Calculated properties

- MgPb2SnSe4 (space group C2/m): HSE12 calculated energy gap 0.88 eV
- CaLaTeSe (space group P4mm), 4:4 superlattice: DFT-r2SCAN mass per unit volume 5.236 g cm⁻³, mean distance to the closest neighbouring atom 3.048 angstrom, lattice parameter a 4.421 angstrom, c lattice constant 25.03 angstrom, mean interatomic distance between selenium and its 6 nearest neighbouring atoms 3.086 angstrom, mean interatomic distance between tellurium and its 6 nearest neighbouring atoms 3.169 angstrom
- BaLa2Co (space group R3m): DFT-HSE06 calculated energy gap 0.00 eV
- CaCoAuSiGe (space group P-4m2), 4:4 superlattice: DFT-PBEsol atomic volume 17.1 Å³ per atom
- Sc2NiPd (space group P4/mmm), 4:4 superlattice: DFT-PBEsol ΔH_f -0.69 eV per atom
- RbBrCl2 (space group R-3m): DFT-PBEsol atomic volume 29.6 Å³ per atom
- V4Cr (space group R-3m): vdW-DF-cx DOS within ~0.4 eV of E_F 1.350 states/eV per atom
- LaCd3 (space group Fm-3m): HISS DOS within ~0.4 eV of E_F 0.312 states/eV per atom
- Cs2BiSbS4 (space group R3m), 1 + 1 superlattice: DFT-HSE06 calculated energy gap 1.15 eV
- silicon phosphide (SiP), 2D form, double layer, interlayer rotation 180°, P at the Si top site: vdW-DF3-opt2 ionization energy 5.66 eV
- Ca4LaLuGe2N2 (space group P4/mmm), 2 + 2 superlattice: DFT-HSE06 (remark: doubtful: it includes the strain energy of another functional's geometry) ΔH_f -0.98 eV per atom
- antiperovskite Sr3SnO (space group Pm-3m): PBEsol+D3 ΔH_f -1.62 eV per atom
- ordered Ta1.5Nb1.5Zn (space group R32), 1:1 superlattice: DFT-r2SCAN ΔH_f 0.03 eV per atom
- CuCo2Sn (space group P4/mmm): SevenNet-l3i5 (machine-learned potential) atomic volume 13.4 Å³ per atom
- TiZnGa (space group P63/mmc): DFT-HSE06 atomic volume 15.2 Å³ per atom
- Pb2CdSnSe2S2 (space group P2/m), 2 + 2 superlattice: DFT-r2SCAN mean interatomic distance between selenium and its 6 nearest neighbouring atoms 2.995 angstrom, mean interatomic distance between sulfur and its 6 nearest neighbouring atoms 2.918 angstrom
- LaNiSiN (space group P4/nmm): DFT-HSE06 DOS within ~0.4 eV of E_F 0.337 states/eV per atom
- Co2ZrGe2 (space group I4/mmm): BEEF-vdW (remark: doubtful: it includes the strain energy of another functional's geometry) ΔH_f -0.43 eV per atom
- InSn (space group P4/nmm), 2:2 superlattice: DFT (LDA) DOS within ~0.4 eV of E_F 0.486 states/eV per atom
- Hf2Au2InGa (space group R3m), 1 + 1 superlattice: DFT (LDA) ΔH_f -0.46 eV per atom
- Mn2Al4GaGe (space group P-3m1), 2 + 2 superlattice: DFT-PBEsol ΔH_f -0.17 eV per atom
- Mg2Cd2Hg2S4TeSe (space group Cm), 1 + 1 superlattice: PET-OMat-S (machine-learned potential) bulk modulus B_0 47 GPa
- Nb2Se3 (space group P21/m): r2SCAN+D3(BJ) (remark: doubtful: it includes the strain energy of another functional's geometry) ΔH_f -1.01 eV per atom
- copper indium telluride (CuInTe2) (space group Pmn21): SOGGA calculated energy gap 0.00 eV; vs measured: CuInTe2 (I-42d): band gap 0.95 eV
- Fe2Co2Ni3Pd3 (space group Pm), 1 + 1 superlattice: EAM (force field) Hill shear modulus 40.99 GPa, E_VRH 113.4 GPa, polycrystalline Poisson's ratio ν (Hill average) 0.383, longitudinal sound speed in the polycrystalline material 4.726 km/s, v_t (polycrystal) 2.057 km/s, θ_D^el 298.6 K
- Nb2NiPt (space group P2/m), 2 + 2 superlattice: DFT-r2SCAN mean interatomic distance between platinum and its 12 nearest neighbouring atoms 2.804 angstrom, mean interatomic distance between nickel and its 12 nearest neighbouring atoms 2.747 angstrom
- americium oxychloride (AmOCl) (space group P4/nmm): LDA+U calculated energy gap 1.62 eV
- Mg2Ga2S5, 2D form, bilayer, 180° twist, S on top of S: DFT (LDA) ionization energy 5.66 eV
- AlAs (space group P42/mnm): r2SCAN+D4 strong-absorption edge at α = 10 × 10⁴ cm⁻¹ 3.109 eV, reflectance R at λ = 589 nm 27.05 %, optical constant n at 589 nm 3.167, k (589 nm) 0.004, optical constant n at 193 nm 1.666, k (193 nm) 2.733; vs measured: AlAs (F-43m): refractive index 2.97 (at 900 nm)
- ordered Zr0.5Ti0.5Si2 (space group Amm2), 1:1 superlattice: DFT-r2SCAN mean interatomic distance between zirconium and its 10 nearest neighbouring atoms 2.806 angstrom
- Sc2SiSe (space group Cmcm): SevenNet-l3i5 (machine-learned potential) atomic volume 19.4 Å³ per atom
- lithium niobite (LiNbO2): PBEsol+DMFT largest lasting magnetic moment of any d shell in the paramagnetic regime 0.000 Bohr magnetons, max. instantaneous d moment 1.511 Bohr magnetons